First-principles data

According to PBEsol, In3Al2N2P3 (space group #160) (under uniaxial strain of +1.2% in the [1-100] direction) has a lowest zone-center optical phonon frequency (negative if imaginary) of 39.81 cm-1. According to B1WC, MoO2Br2 (space group #9) has a theoretical VBM–CBM gap of 2.22 eV. According to HSE06, Ti2SSeTe2 (space group #156) (-3.6% equibiaxial strain in (0001)) has a N(E) within ~0.2 eV of EF of 0.323 states/eV per atom. According to HSE06, 27R-SiC (under uniaxial strain of +1.5% in the [1-100] direction) (remark: without LO-TO splitting) has a highest phonon wavenumber at q = 0 (without LO–TO splitting) of 973 cm-1. As measured, unstrained SiC (3-layer polytype, F-43m) has a highest zone-centre phonon of 795 cm⁻¹ (Raman). According to WC, hawleyite (CdS) (-1% equibiaxial strain in (110)) has an average volume per atom of 24.4 Å3/atom. Experiment gives unstrained CdS (F-43m) a volume of 24.81 Å³/atom (diffraction). At the r2SCAN level, ZnIn2Te2Se2 (space group #5) shows an average volume per atom of 31.0 Å3/atom. At the PET-OMAD-S (machine-learned potential) level, copper gallium oxide (CuGaO2) (space group #12) shows a VRH shear modulus G of 55.54 GPa, a Hill-averaged Young's modulus of 149.6 GPa, a νH of 0.346, a longitudinal sound velocity vl (polycrystalline) of 6.131 km/s, a transverse elastic wave velocity in the polycrystal of 2.972 km/s and a Debye characteristic temperature from elastic data of 448.3 K. According to r2SCAN, VWGe2Si2 (space group #12) has an e-ph coupling constant of 0.219 and an electron mean free path (EMFP) at 300 K of 10.37 nm.